At the SevenNet-0 (machine-learned potential) level, AlScB₂N₄ [P3m1, #156] shows a volume of 9.0 Å³/atom.

According to LAK, HfSnO4 [Cmmm] (remark: doubtful: it includes the strain energy of another functional's geometry) has an energy of formation of -2.96 eV/atom.

According to DFT-PBE, Y2GeSiO7 [Pm] has a volume of 13.7 Å³/atom.

At the DFT-PBEsol level, PdCo₂Si₆ [P3̄m1, #164] shows a density of states within about 0.2 eV of the Fermi level of 0.249 states/eV per atom.

According to DFT-PBEsol, Hf₃Si₃N₈ [P6̄, #174] has an energy of formation of -1.21 eV/atom.

According to PET-OMAD-S (machine-learned potential), BiIn [Pmmn, #59] (-3% (001) biaxial strain, out-of-plane dimension fixed) (remark: without LO-TO splitting) has a top optical phonon of 145 cm-1.

At the HSEsol level, Ca₃O₂Se [P3̄m1, #164] shows a computed smallest direct gap of 2.514 eV.

According to DFT-PBEsol, a sheet of SnPtTe4 (+3.6% biaxial strain in its plane) has a mean distance to the nearest neighbour of 2.752 Å, a height between the outermost atoms of 3.161 Å, a shortest distance from Pt to its first shell of neighbours of 2.707 Å and a longest distance from Pt to its first shell of neighbours of 2.713 Å.

According to DFT-PBEsol, zinc-blende BiGa has a volume of 31.8 Å³/atom.

At the DFT-PBEsol level, Bi₂P₂Se₃ [R3̄m, #166] shows a volume of 22.9 Å³/atom.

At the r2SCAN+D3(BJ) level, Sn₂GeSiO₈ [P2/m, #10] ((001) in-plane biaxial strain of -2%) shows an energy relative to the unstrained cell of 9.132 meV/atom and a mean in-plane stress, positive in tension of -7.133 GPa.

At the DFT-PBE level, MnCuRbN₂ [P4̄m2, #115] shows a volume of 16.7 Å³/atom.

According to DFT-r2SCAN, an atomically thin sheet of VSe₂ (uniaxially strained by +1% along a shortest lattice vector) (remark: not the ground state; doubtful) has a work function of 4.99 eV.

At the DFT-PBE level, 2H-GaAs ((0001) in-plane biaxial strain of +1.2%) shows an energy relative to the unstrained cell of 3.096 meV/atom and a mean in-plane stress, positive in tension of 1.703 GPa.

According to GFN1-xTB (tight binding), Ti₃HfO₈ [C222, #21] ((001) in-plane biaxial strain of -1%) has a computed band gap of 1.60 eV.

At the DFT-PBE level, Ga₆Fe₆Sc [Immm, #71] shows a volume of 13.9 Å³/atom. In the lab, Ga6Fe6Sc (Immm) shows a volume of 13.99 Å³/atom (diffraction).